Computed values

crystal; symmetry; theory; remark; result; lab value
Re₂Pt; No. 194; PBEsol; -; bulk resistivity at room temperature 11.7 μΩ-cm; -
NaMgVO4; Cmcm; HSE06; -; theoretical energy gap 5.28 eV; -
Rb₄ZnSbCl₃; No. 194; HSE06; -; "theoretical lowest direct bandgap 1.27 eV; theoretical SOC-corrected band gap 1.06 eV; density 3.29 g/cm³; E_hull (compound itself excluded from the hull) 2 meV atom⁻¹"; -
PdBr2F; Immm; r²SCAN+rVV10; -; heat of formation -0.73 eV atom⁻¹; -
NaTl₂ScF₆; No. 225; evGW0 from PBE; -; evGW0 direct band gap 7.58 eV; -
CaSiN2; Pca21; HSE06; -; theoretical lowest direct bandgap 5.18 eV; CaSiN2 (orthorhombic, Pbca): optical gap = 4.16 eV (powder, diffuse reflection spectrum)
Ga3PTe3; Pc; HSE06; -; theoretical energy gap 0.66 eV; -
tetragonal yttrium dicarbide; No. 139; isotropic Eliashberg theory in r²SCAN; -; r2SCAN superconducting transition temperature from isotropic Eliashberg theory 3.1 K; superconducting temperature = 3.88 K (CaC2 type (C11a), body-centred tetragonal, polycrystal, arc-melted, magnetic susceptibility)
Ba₂ZnTeO₆; No. 166; r2SCAN; -; "mh* along the heaviest direction 3.04 m_0; splitting between the top two valence bands at the VBM 0.36 eV; smallest splitting between the lowest and next conduction bands near the conduction band minimum 1.72 eV; smallest energy separation to the next band among states near the valence band maximum 0.00 eV; magnitude of the exchange splitting of the conduction band edge 0.00 eV; energy separation between the VBM and the opposite-spin valence band edge 0.00 eV"; -
La₂CH; No. 166; r2SCAN; -; "density 6.04 g/cm³; E_hull (compound itself excluded from the hull) 27 meV atom⁻¹; total DOS at the Fermi energy 0.47 per eV per atom"; -
HfRu₃C; No. 221; PBEsol; -; magnetic moment per atom 0.00 μB/atom; -
β-ZrSi; Cmcm; PBEsol, Reuss's bound at 300 K; -; Reuss-averaged bulk modulus at 300 K (PBEsol) 147 GPa; -
Mg2Ru2Al; I4/mmm; r²SCAN, for the best-conducting or the mean polarisation; above a zero of ε1 at 3.07 eV that is too damped to count; lowest plasmon energy (best-conducting or mean polarization) 18.62 eV; -
RbYBeF6; P21/m; r2SCAN; -; heat of formation -3.90 eV atom⁻¹; -
Li₂ScH₄; No. 166; r2SCAN; -; heat of formation -0.51 eV atom⁻¹; -
KZn₄SnAs₂; No. 166; PBEsol; -; bulk resistivity at room temperature 42.0 μΩ-cm; -
Ca₂PtTe₂Cl₄; No. 164; r2SCAN; -; average electron effective mass 0.58 m_0; -
beryllium tungstate; No. 216; r2SCAN; without LO-TO splitting; highest phonon wavenumber at q = 0 (without LO–TO splitting) 1096 cm-1; -
MgHgIn; No. 107; r2SCAN; -; volume per atom 22.6 A^3/atom; -
ZrCuSiAs-type LaZnAsO; -; HSE06; -; "theoretical lowest direct bandgap 1.35 eV; density 6.40 g/cm³; E_hull (compound itself excluded from the hull) -119 meV atom⁻¹"; band gap = 1.5 eV (tetragonal ZrCuSiAs-type, quoted from earlier work)
Li₃Pd₂Bi₂; No. 115; r2SCAN; -; "smallest principal plasma frequency ħω_p 5.65 eV; solar absorptivity of a planar surface 30 %; negative of the ratio of the real to the imaginary part of the permittivity at 633 nm 3.08; spectral reflectance at 633 nm 81 %; visible light transmittance of a film 10 nm thick 77 %"; -
ordered AgTe₁.₅Se₀.₅; No. 164; PBEsol; -; volume per atom 24.4 A^3/atom; -
NaMgPdH6; F-43m; isotropic Eliashberg theory in PBEsol; -; isotropic Eliashberg Tc 82.2 K; -
Pd₂AgAu; No. 139; r2SCAN; -; heat of formation -0.09 eV atom⁻¹; -